First-principles data

| Formula | Space group | measured | Method | Result |
|---|---|---|---|---|
| PrNi intermetallic | Cmcm | a = 3.831, b = 10.543, c = 4.369 Å (diffraction, on the paper's own axes) | GGA-PBEsol | cell length a 3.805 Å; unit cell dimension b 10.508 Å; unit-cell edge length c 4.255 Å |
| columbite NiNb2O6 | - | volume = 11.16 Å³/atom (diffraction) | rVV10 | V/N 11.5 Å3/atom |
| Na2IrO3 | C2/m | ordered moment = 0.22 μB (single crystal, for Ir, single-crystal neutron diffraction) | RPBE | local spin moment on Ir 0.46 Bohr magnetons |
| monoclinic WO2 | - | formation enthalpy = -134 kcal/mol | r²SCAN+D3 | E_f -2.10 eV per atom |
| Pb4V2O4(Se2O5)(SeO3)4 | Fdd2 | - | r²SCAN, corrected for spin-orbit coupling | E_f -1.31 eV per atom |
| defect chalcopyrite ZnIn2Te4 | - | - | optB88-vdW | V/N 34.4 Å3/atom |
| YbAs (ytterbium arsenide) | Fm-3m | ordered moment = 0.82 μB (for Yb) | r²SCANh | local spin moment on Yb 0.50 Bohr magnetons |
| TlTaS3 | Pnma | a = 9.228, b = 3.503, c = 14.209 Å (diffraction, on the paper's own axes) | r²SCAN0 | cell length a 9.365 Å; unit cell dimension b 3.517 Å; unit-cell edge length c 14.422 Å |
| Nb2CAs MAX phase | P63/mmc | a = 3.322, c = 11.911 Å (293 K, powder XRD) | r²SCAN | cell length a 3.343 Å; unit-cell edge length c 11.882 Å |
| Nb2SnC MAX phase | - | - | revPBE+D3 | elastic stiffness coefficient c33 298 GPa; elastic stiffness coefficient c44 122 GPa; elastic stiffness coefficient c66 89.8 GPa |
| zinc-blende GaP | - | C44 = 70.5 GPa (cubic, single crystal) | RPBE | elastic stiffness coefficient c33 119 GPa; elastic stiffness coefficient c44 62.3 GPa; elastic stiffness coefficient c66 62.3 GPa |
| CaAlSiN3 | Cc | - | GGA-PBEsol | V/N 11.7 Å3/atom |